Within DFT (r2SCAN), MoTc2Al2Ge4 (molybdenum technetium aluminum germanide) in I4mm is found to have a V/N of 14 Å3/atom. Within DFT (r2SCAN), Mn4NiBi4 intermetallic in P63/mmc is found to have a largest atomic magnetic moment of 4.16 Bohr magnetons, a magnetic polarization J of 0.94 T, a magnitude of the spin polarisation of the Fermi-level density of states of 13 % and an energy change from FM to the most stable non-FM ordering of 75 meV per magnetic atom. YH2Br in P21/m was studied in G0W0 with the Bethe-Salpeter equation (from r2SCAN) (remark: estimated for the indirect exciton, with the direct one at 4.15 eV), where its theoretical optical bandgap at the G0W0/BSE level equals 4.04 eV. RbV2HS2 in P4/mmm was studied in hybrid DFT (HSE06), where its V/N equals 19 Å3/atom. BiTh3Se4Cl in Pm was studied in HSEsol, where its theoretical direct gap Eg^dir equals 0.30 eV and its theoretical density equals 9.14 g cm⁻³. Np2Ti in P6/mmm was studied in DFT (r2SCAN), where its theoretical density equals 15.25 g cm⁻³, its E_hull (compound itself excluded from the hull) equals 15 meV per atom, its cohesive energy equals 4.45 eV per atom and its D(EF) equals 0.85 per eV per atom. ordered Rb0.5Na0.5InTe2 in I422 was studied in a fit to the RPA's screening (on r2SCAN's bands), where its screening parameter μ equals 1.13 Å⁻¹. Within DFT (r2SCAN), LaCdSi (lanthanum cadmium silicide) in P-6m2 is found to have a theoretical E_gap of 0.0 eV. La2Ir3Si5 (lanthanum iridium silicide) in Ibam was studied in DFT (r2SCAN), where its formation energy per atom equals -1.0 eV per atom. Na2Si3TeO10 in P-1 was studied in DFT (r2SCAN), where its theoretical E_gap equals 3.6 eV. Within DFT (r2SCAN), La2Ti2SiO9 in C2/m is found to have a theoretical density of 5.18 g cm⁻³, an E_hull (compound itself excluded from the hull) of -6 meV per atom and a cohesive energy of 6.91 eV per atom. Mn4FeNi5 intermetallic in P4/m was studied in DFT (r2SCAN), where its V/N equals 12 Å3/atom. Within DFT (r2SCAN), RbCuNi2S4 (rubidium copper nickel sulfide) in Cmmm is found to have a formation energy per atom of -0.6 eV per atom. Within r2SCAN linear response, NiTcO3 (nickel technetium oxide) in R3c (transition: Néel) is found to have a linear-response Curie–Weiss temperature ΘCW of -521 K and a magnon velocity vm calculated by the linear-response method of 34.2 km/s. Li7AsTe2 in P63/mmc was studied in r2SCAN+rVV10, where its theoretical density equals 3.16 g cm⁻³ and its cohesive energy equals 2.96 eV per atom. Cu5Zn2O8 (copper zinc oxide) in Immm was studied in DFT (r2SCAN), where its V/N equals 12 Å3/atom. Within DFT (PBE), LaSF in P4/nmm is found to have a V/N of 19 Å3/atom. Measurements on LaSF (P4/nmm) find a volume of 19.09 Å³/atom (diffraction). Within r2SCAN+U, LiNiF4 (lithium nickel fluoride) in P2 is found to have a formation energy per atom of -2.3 eV per atom. Within r2SCAN+rVV10, PdNb2S5 in Cmcm is found to have a theoretical density of 4.55 g cm⁻³, an E_hull (compound itself excluded from the hull) of 98 meV per atom and a cohesive energy of 5.12 eV per atom. Within r2SCAN+rVV10, Nb3TeI7 in P63mc is found to have a V/N of 32 Å3/atom. PdTa2S6 in C2/m was studied in r2SCAN+rVV10, where its formation energy per atom equals -1.0 eV per atom. Within r2SCAN+rVV10, BaZnCl4 (barium zinc chloride) in I41/a is found to have a theoretical density of 3.48 g cm⁻³, an E_hull (compound itself excluded from the hull) of -2 meV per atom and a cohesive energy of 3.75 eV per atom. TaRe2Al in Fm-3m was studied in DFT (r2SCAN), where its shear elastic modulus equals 109 GPa and its Young's modulus equals 287 GPa. Within DFT (r2SCAN), SrEuCo4As4 (strontium europium cobalt arsenide) in Cmmm is found to have a theoretical density of 7.32 g cm⁻³, an E_hull (compound itself excluded from the hull) of 7 meV per atom, a cohesive energy of 4.06 eV per atom and a D(EF) of 0.55 per eV per atom.